AgIn5Te8 in F-43m by r2SCAN+rVV10 → heat of formation -0.34 eV/atom [measured: AgIn5Te8 (P-42m): formation enthalpy = -507.1 kJ/mol (powder, 298 K, solid-state EMF at 420-489 K)]
Y3Pd7P4 in C2/m by r²SCAN → heat of formation -1.07 eV/atom
CsMnBi in P4/nmm by r2SCAN+rVV10 → heat of formation -0.40 eV/atom
Rh5Ir in Amm2 by r²SCAN → heat of formation 0.04 eV/atom
LaCo2Al in P63/mmc by r²SCAN → heat of formation -0.22 eV/atom
ScMgCo4 in F-43m by r²SCAN → heat of formation -0.16 eV/atom
MgPd5P in P4/mmm by r²SCAN → heat of formation -0.61 eV/atom
Hf2ZrMn9 in R-3m by r²SCAN → heat of formation -0.09 eV/atom
LaPt3Ga4 in P4/mmm by r²SCAN → heat of formation -0.89 eV/atom
La10Y9S27 in C2/m by r²SCAN → heat of formation -2.50 eV/atom
BaHo2CoO5 in Pnma by r2SCAN+U → heat of formation -3.20 eV/atom
Na5Pr4Ge4O16F in I-4 by r²SCAN → heat of formation -2.61 eV/atom
InV6Se8 in P-1 by r²SCAN → heat of formation -0.95 eV/atom
ScIrZn2 in I4/mmm by r²SCAN → heat of formation -0.59 eV/atom
RbNbSBr4 in C2 by r2SCAN+rVV10 → heat of formation -1.32 eV/atom
MnPd5Pt2 in Pbam by r²SCAN → heat of formation -0.23 eV/atom
Rh5Zn2GeB2 in P4/mbm by r²SCAN → heat of formation -0.48 eV/atom
Cs2PuI2Cl4 in I4/mmm by r2SCAN+rVV10 → heat of formation -2.03 eV/atom
Zn2ScO2(PO4) in C2/c by r²SCAN → heat of formation -2.48 eV/atom
SrFeCoSi2 in I-4m2 by r²SCAN → heat of formation -0.34 eV/atom
TlIn2GaCl6 in R3 by r2SCAN+rVV10 → heat of formation -1.15 eV/atom
Sc2Mn2C3 in C2/m by r²SCAN → heat of formation -0.40 eV/atom
Li2Pb2CuB4O10 in C2/c by r2SCAN+U → heat of formation -2.21 eV/atom
Hf3Mn2Ga6 in Pmmn by r²SCAN → heat of formation -0.46 eV/atom
V5O6(BO3) in Cmc21 by r2SCAN+U → heat of formation -2.48 eV/atom
C28H28N2O8 in P-1 by r2SCAN+rVV10 → heat of formation -0.27 eV/atom
YScHg in P21/m by r²SCAN → heat of formation -0.44 eV/atom
CsKBeBr4 in P21/m by r2SCAN+rVV10 → heat of formation -1.72 eV/atom
LaMnAl3 in Pm-3m by r²SCAN → heat of formation -0.31 eV/atom
NbVWMo in F-43m by r²SCAN → heat of formation -0.05 eV/atom
Nb3O in R-3c by r²SCAN → heat of formation -0.97 eV/atom
Mg3Al7Si4O22 in Amm2 by r²SCAN → heat of formation -3.09 eV/atom